DFT results

AsGa3In3P5 (P3m1) by PBE → lowest optical phonon at the zone centre (negative if imaginary) 31.66 cm⁻¹
Ti2GeSi3 (C222), +1.5% uniaxial strain along [001] by PBE → volume 14.8 Å³/atom
paraelectric lithium metaniobate, +1.5% (11-20) biaxial strain, out-of-plane dimension fixed by PET-OMat-S (machine-learned potential) → energy relative to the unstrained cell 5.212 meV/atom, mean in-plane stress, positive in tension 4.903 GPa
SnS2 (Fd-3m) by SCAN → calculated smallest direct gap 1.575 eV; vs measured: SnS2 (P-3m1): smallest direct gap = 2.88 eV (optical measurement)
CoLaO4Sr (Cmcm) by PW91 (remark: doubtful) → largest spin moment on one atom 1.481 μB
FeSe4Ta, free-standing 2D crystal, uniaxial strain ε_xx = +2.4%, x ∥ shortest lattice vector by PBE → density of states within about 0.2 eV of the Fermi level 0.292 states/eV per atom, energy relative to the unstrained cell 4.822 meV/atom, uniaxial stress, positive in tension 1.965 N/m
CaSrTi2O6 (P4mm) by revPBE → mean electron effective mass 0.62 m_e
S5Ta2 (Cmmm) by PW91 → density of states within about 0.2 eV of the Fermi level 0.560 states/eV per atom
LiZnC12 (P6/mmm), on the lattice of LiMgC12 by PET-MAD-S 1.6 (machine-learned potential) → elastic constant C11 686.2 GPa, elastic constant C12 48.99 GPa, elastic constant C13 200.5 GPa, elastic constant C33 -172.6 GPa, elastic constant C44 21.49 GPa
Ge5STe4 (I4/mmm) by PBE → density 5.808 g/cm³, mean distance to the nearest neighbour 2.846 Å, lattice constant a 4.189 Å, lattice constant c 29.52 Å, mean distance from the Ge site to its 6 nearest neighbours 2.962 Å
C15 TiCo2 (Fd-3m) by PBEsol (remark: without LO-TO splitting) → highest zone-center phonon frequency 392 cm-1
CuPt-ordered GaInP2 by GW (G0W0@PBEsol) → calculated smallest direct gap 1.179 eV; vs measured: band gap = 1.85 eV (CuPt-ordered, 298 K, ordered alloy, smallest gap observed)
GeN4Si2 (P2_1/m) by HSE06@PBE → calculated smallest direct gap 5.384 eV
chromium germanium tritelluride, free-standing 2D crystal, -2.4% in-plane biaxial strain by PBEsol → height between the outermost atoms 3.503 Å, longest distance from Te to its first shell of neighbours 2.709 Å
Co2NiPtSi4 (Pm), [100], [010] shear strain component = +4.5% by GFN1-xTB (tight binding) (remark: doubtful: it relaxed to a cell whose proportions differ from the given one's by over 8%) → energy relative to the unstrained cell 4.480 meV/atom, shear stress 2.331 GPa
CMo2P3Ru2 (P3m1) by r²SCAN → lattice constant a 3.218 Å, lattice constant c 11.77 Å, density 7.854 g/cm³, mean distance to the nearest neighbour 2.335 Å, shortest distance from Ru to its first shell of neighbours 2.295 Å, longest distance from Ru to its first shell of neighbours 2.385 Å
HgMg2O4Zn (P4/mmm), +1% (100) biaxial strain by MACE-MPA-0 (machine-learned potential) → volume 11.6 Å³/atom
zinc-blende InP (F-43m) by PBEsol (remark: doubtful) → static dielectric constant 15.1; vs measured: static permittivity = 12.4 (300 K)
vacancy-ordered double perovskite cesium hexaiodotellurate(IV), +2% strain along the [111] axis, no transverse cell relaxation by PBEsol → energy relative to the unstrained cell 1.044 meV/atom, uniaxial stress, positive in tension 0.383 GPa
Ge3Pb (P3m1) by PBEsol+SOC (remark: doubtful: it includes the strain energy of another functional's geometry) → formation energy 0.23 eV/atom
O8ScTa2Y (I-4) by MACE-MPA-0 (machine-learned potential) → lowest optical phonon at the zone centre (negative if imaginary) 58.84 cm⁻¹
Ge2SbV (R3m) by PBEsol → density of states within about 0.2 eV of the Fermi level 0.752 states/eV per atom, mean Fermi velocity 2.527 10⁵ m/s
GaAl2N3 (P63mc) by PBE → calculated band gap 3.37 eV; vs measured: GaAl2N3 (alloy, P63mc): band gap = 4.87 eV (film, optical transmittance and reflectance)
In7P6As (R3m) by PBE+D3(BJ) (remark: doubtful: it includes the strain energy of another functional's geometry) → formation energy -0.17 eV/atom